orthorhombic TaCo2B4 (Immm, No. 71); hybrid DFT (HSE06); volume per atom: 8 Å^3/atom
Nb5Ir7 (Pmm2), at 8 GPa; DFT-PBEsol; volume per atom: 15 Å^3/atom
rhombohedral Sc4Ir3 (R-3m, No. 166), uniaxial [11-20] strain of -1%; DFT-PBEsol; volume per atom: 18 Å^3/atom
tetragonal Ta4FeP (P4/mcc, No. 124), biaxially strained by +2.4% in the (001) plane; DFT (r2SCAN); volume per atom: 16 Å^3/atom
trigonal Ir3Ni2Cu (P3m1, No. 156); DFT (r2SCAN); volume per atom: 13 Å^3/atom
Cd5HgS3TeSe2 (Cm), -0.8% biaxial strain in the (001) plane; DFT (r2SCAN); volume per atom: 28 Å^3/atom
C7H7ClO4 (P-1); HSE06+D3; volume per atom: 10 Å^3/atom; vs observed: volume = 10.36 Å³/atom (120 K, diffraction)
cubic Hf3Fe (Pm-3n, No. 223); DFT (r2SCAN) (remark: not the ground state); volume per atom: 20 Å^3/atom
tetragonal ordered TiIn0.5Al0.5 (P4/mmm, No. 123), biaxially strained by +0.8% in the (100) plane; r2SCAN+SOC; volume per atom: 18 Å^3/atom
cubic InN (indium mononitride) (F-43m, No. 216), at 10 GPa; MACE-MPA-0 (machine-learned potential); volume per atom: 15 Å^3/atom; vs observed: InN (P63mc) at ambient pressure: volume = 15.39 Å³/atom (diffraction)
C16H12N8Se2 (P-1), at 1.5 GPa; HSE06+D3; volume per atom: 10 Å^3/atom
orthorhombic Ga4Al3Sb4As3 (Imm2, No. 44); PET-OMat-S (machine-learned potential); volume per atom: 27 Å^3/atom
Pt2Re2Se5Te3 (P3m1); rev-vdW-DF2; volume per atom: 23 Å^3/atom
rhombohedral ordered ReS0.5Se0.5Te (R3m, No. 160); DFT (LDA) (remark: doubtful: it relaxed to a cell whose proportions differ from the given one's by over 8%); volume per atom: 20 Å^3/atom
tetragonal Ag4Mg5Ga (P4/mmm, No. 123); DFT (r2SCAN) (remark: doubtful: it relaxed to a cell whose proportions differ from the given one's by over 8%); volume per atom: 18 Å^3/atom
orthorhombic Mg2Pb3S3Se2 (Imm2, No. 44); hybrid DFT (HSE06); volume per atom: 24 Å^3/atom
orthorhombic Mg3TeSe2 (Immm, No. 71), biaxially strained by -1% in the (010) plane; DFT (r2SCAN); volume per atom: 22 Å^3/atom
tetragonal TiPt9Cu2 (I4/mmm, No. 139), I4/mmm-ordered, unlike-pair fraction 67%; DFT-PBEsol; volume per atom: 14 Å^3/atom
orthorhombic ZnHg2SSe2 (Cmc21, No. 36); DFT (r2SCAN); volume per atom: 26 Å^3/atom
tetragonal Ba2AuAg3Pb4 (P-4m2, No. 115); PET-OMAD-S (machine-learned potential); volume per atom: 28 Å^3/atom
tetragonal Ti7Bi (I4/mmm, No. 139), biaxially strained by +3% in the (110) plane; MACE-MPA-0 (machine-learned potential); volume per atom: 19 Å^3/atom
monoclinic BaSrTiS4 (P21/m, No. 11); DFT (r2SCAN); volume per atom: 27 Å^3/atom
Au4Ag2In3 (C2/m); TM (remark: doubtful: it relaxed to a cell whose proportions differ from the given one's by over 8%); volume per atom: 19 Å^3/atom
tetragonal Hf3Ta3In2 (I4mm, No. 107); DFT (r2SCAN); volume per atom: 20 Å^3/atom